First-principles data

| Crystal | Symmetry | Method | Remark | Result | experimental value |
|---|---|---|---|---|---|
| InAgSiSe4 | I-4, #82 | r2SCAN+rVV10 | - | computed Eg (direct) 1.91 eV | - |
| Zr3InF15 | R-3c, #167 | DFT-HSE06 | - | computed Eg (direct) 7.95 eV; computed energy gap including spin-orbit interaction 7.95 eV | - |
| PuCa2LiO6 | P21/c, #14 | r2SCAN+U | - | computed Eg (direct) 2.28 eV; computed energy gap including spin-orbit interaction 1.75 eV | - |
| calcium silicon nitride | P21/c, #14 | DFT-HSE06 | - | computed Eg (direct) 5.33 eV; computed energy gap including spin-orbit interaction 5.07 eV | CaSiN2 (Pbca): optical gap = 4.5 eV (at an unstated temperature, by diffuse reflectance); CaSiN2 (orthorhombic, Pbca): optical gap = 4.16 eV (approximate value, diffuse reflection spectrum) |
| MgMnWO6 | P42nm | DFT-HSE06 | - | computed Eg (direct) 2.33 eV; computed energy gap including spin-orbit interaction 2.33 eV | - |
| B1 scandium nitride | - | GW (G0W0@r2SCAN) | - | computed Eg (direct) 2.11 eV; quasiparticle weight at the valence band maximum 0.75; spectral weight of the quasiparticle peak at the CBM 0.78 | smallest direct gap = 2.1 eV (rock-salt) |
| AuBiO2 | C2/m, #12 | DFT-r2SCAN | - | computed Eg (direct) 1.98 eV; computed energy gap including spin-orbit interaction 1.01 eV | - |
| Al2Rb4S5 | Pna21, #33 | DFT-HSE06 | - | computed Eg (direct) 4.31 eV; computed energy gap including spin-orbit interaction 4.26 eV | - |
| CuSmBaS3 | Cmcm, #63 | DFT-HSE06 | 4f levels left out | computed Eg (direct) 2.29 eV | - |
| ReLaBa2O6 | Fm-3m, #225 | DFT-HSE06 | - | computed Eg (direct) 1.31 eV | - |
| TbKO2 | R-3m, #166 | DFT-r2SCAN | 4f levels left out | computed Eg (direct) 4.64 eV | - |
| AgLaBr4 | C2/m, #12 | DFT-HSE06 | - | computed Eg (direct) 3.44 eV; computed energy gap including spin-orbit interaction 3.43 eV | - |
| GaFeNd3S7 | P63, #173 | DFT-HSE06 | 4f levels left out | computed Eg (direct) 2.84 eV | - |
| C15H6BrNO3 | P-1, #2 | r2SCAN+rVV10 | - | computed Eg (direct) 1.98 eV | - |
| Ba2MnB6O12 | R-3 | DFT-HSE06 | - | computed Eg (direct) 5.38 eV | - |
| ZnIrTaMg | F-43m, #216 | DFT-HSE06 | - | computed Eg (direct) 1.27 eV; computed energy gap including spin-orbit interaction 0.36 eV; computed smallest direct gap including spin–orbit coupling (SOC) 1.37 eV | - |
| lithium iron arsenide | P4/nmm, #129 | DFT-HSE06 | - | computed Eg (direct) 1.02 eV | - |
| Na4Sn4C6O12F6 | P-1, #2 | DFT-r2SCAN | - | computed Eg (direct) 2.55 eV; computed energy gap including spin-orbit interaction 2.55 eV | - |
| double perovskite RuPr2LiO6 | - | DFT-HSE06 | 4f levels left out | computed Eg (direct) 2.56 eV | - |
| Er2TbNa3S6 | C2/m, #12 | DFT-r2SCAN | 4f levels left out | computed Eg (direct) 3.06 eV | - |
| La2H2TeS | P-3m1 | DFT-r2SCAN | - | computed Eg (direct) 2.09 eV; computed energy gap including spin-orbit interaction 1.88 eV | - |
| C4H4CoN2O10V4 | P21/m | r2SCAN+rVV10 | - | computed Eg (direct) 0.87 eV | - |
| Ag2TmGdTe4 | Cmm2, #35 | DFT-HSE06 | 4f levels left out | computed Eg (direct) 1.42 eV | - |
| UPd3Rb2S6 | Fmmm, #69 | DFT-HSE06 | - | computed Eg (direct) 1.79 eV | - |
| ZnAg2Ba2O2Se2 | Cmce, #64 | DFT-HSE06 | - | computed Eg (direct) 2.02 eV; computed energy gap including spin-orbit interaction 1.93 eV | - |
| InYSrCl6 | P-31c, #163 | DFT-HSE06 | - | computed Eg (direct) 4.53 eV; computed energy gap including spin-orbit interaction 4.40 eV | - |
| CsTl2LaF6 | R3 | DFT-r2SCAN | - | computed Eg (direct) 4.90 eV; computed energy gap including spin-orbit interaction 4.60 eV | - |
| Ag2S3 | Fdd2, #43 | DFT-HSE06 | - | computed Eg (direct) 1.76 eV; computed energy gap including spin-orbit interaction 1.71 eV | - |
| SrTbCuS3 | Cmcm | DFT-r2SCAN | 4f levels left out | computed Eg (direct) 1.69 eV | - |
| In2TlK3Cl6 | C2/m, #12 | DFT-HSE06 | - | computed Eg (direct) 3.94 eV; computed energy gap including spin-orbit interaction 3.83 eV; computed smallest direct gap including spin–orbit coupling (SOC) 3.86 eV | - |
| NpCdRbTe3 | P21/m, #11 | DFT-HSE06 | - | computed Eg (direct) 1.64 eV | - |
| CsRbVSe3 | C2/m | DFT-HSE06 | - | computed Eg (direct) 2.30 eV | - |